[DFT (r2SCAN)] Ca₃Ni₈In [R3m]: formation energy from the elements = -0.15 eV/atom
[DFT (r2SCAN)] Ti5NbCo6 [Immm]: formation energy from the elements = -0.35 eV/atom
[DFT (r2SCAN)] Ta2Nb2Mn [I4/mmm]: formation energy from the elements = 0.00 eV/atom
[DFT (r2SCAN)] ordered AgTe₀.₅S₀.₅ [P1]: formation energy from the elements = -0.03 eV/atom
[r2SCAN+rVV10] KGeAs [P6₃mc]: formation energy from the elements = -0.40 eV/atom
[r2SCAN+rVV10] AcI₂Br [Cmcm]: formation energy from the elements = -2.00 eV/atom
[r2SCAN+rVV10] K3AcPu2S6 [C2/m]: formation energy from the elements = -2.04 eV/atom
[DFT (r2SCAN)] Nb6P2N [C2/m]: formation energy from the elements = -0.91 eV/atom
[r2SCAN+rVV10] Rb₂BaNpSe₄ [P2/m]: formation energy from the elements = -1.77 eV/atom
[r2SCAN+U] Cs₂NaNiF₆ [C2/m]: formation energy from the elements = -2.65 eV/atom
[r2SCAN+rVV10] La₄SnSbSe₂ [P2/m]: formation energy from the elements = -1.75 eV/atom
[DFT (r2SCAN)] Ti₂CoNiPt₂Zn₂ [P4̄m2]: formation energy from the elements = -0.64 eV/atom
[r2SCAN+rVV10] K₃Ce₂YS₆ [C2/m]: formation energy from the elements = -2.16 eV/atom
[r2SCAN+rVV10] Sn₄AsSe₆ [Cc]: formation energy from the elements = -0.27 eV/atom
[r2SCAN+U] NaMoF₄ [P2₁/c]: formation energy from the elements = -2.89 eV/atom
[DFT (r2SCAN)] TiPt₂Cu [I4/mmm]: formation energy from the elements = -0.82 eV/atom
[r2SCAN+rVV10] Bi₂MgTe₄ [R3̄m]: formation energy from the elements = -0.47 eV/atom
[r2SCAN+rVV10] C10H13IO5S [P-1]: formation energy from the elements = -0.22 eV/atom
[DFT (r2SCAN)] BaCe(AsO₄)₂ [P3̄]: formation energy from the elements = -2.33 eV/atom
[r2SCAN+rVV10] BaAg₂U₂S₇ [I4/mmm]: formation energy from the elements = -1.37 eV/atom
[DFT (r2SCAN)] CaRhAl₁₁ [C2/m]: formation energy from the elements = -0.27 eV/atom
[DFT (r2SCAN)] Ir2ZnAl8 [C2/m]: formation energy from the elements = -0.51 eV/atom
[r2SCAN+rVV10] Na₃TlPu₂Se₆ [C2/m]: formation energy from the elements = -1.39 eV/atom
[DFT (r2SCAN)] CaAuIn [P63/mmc]: formation energy from the elements = -0.72 eV/atom
[r2SCAN+rVV10] PSe₃Cl [P2₁]: formation energy from the elements = -0.23 eV/atom
[DFT (r2SCAN)] FeCu [Cmme]: formation energy from the elements = 0.07 eV/atom [observed: FeCu (alloy, Fm-3m): formation enthalpy 25.99 kJ/mol, or 0.1347 eV/atom (DSC heat of decomposition into Fe and Cu)]
[r2SCAN+U] Sr₄CrRuO₈ [Cmmm]: formation energy from the elements = -2.68 eV/atom
[DFT (r2SCAN)] Pd3Ag3Au2 [Immm]: formation energy from the elements = -0.10 eV/atom
[DFT (r2SCAN)] TiNbAlC [P6̄m2]: formation energy from the elements = -0.72 eV/atom
[r2SCAN+U] Ba2ScNpO6 [Fm-3m]: formation energy from the elements = -3.49 eV/atom
[DFT (r2SCAN)] Y₄Ni₂Ag₅ [P2/m]: formation energy from the elements = -0.29 eV/atom
[DFT (r2SCAN)] Nb₂CoPd [P4/mmm]: formation energy from the elements = -0.20 eV/atom